DFT results

1. orthorhombic RbCoTiF$_7$ (space group Cmcm): r²SCAN maximum spin magnetic moment on a single atom 2.760 μ_B
2. monoclinic MgGeO$_3$ (space group C2/m), -3% biaxial strain in the (001) plane: HSE06@PBE calculated smallest direct gap 4.804 eV; vs expt.: unstrained MgGeO3 (Pbca): optical gap = 5.68 eV (polycrystal, 295 K, diffuse reflectance)
3. HfZrSe4 (space group P21/m): r²SCAN (remark: doubtful) orientationally averaged effective hole mass (harmonic average) 0.538 m0
4. Ca4CSeI2 (space group C2/m): LDA electron band mass 0.52 m0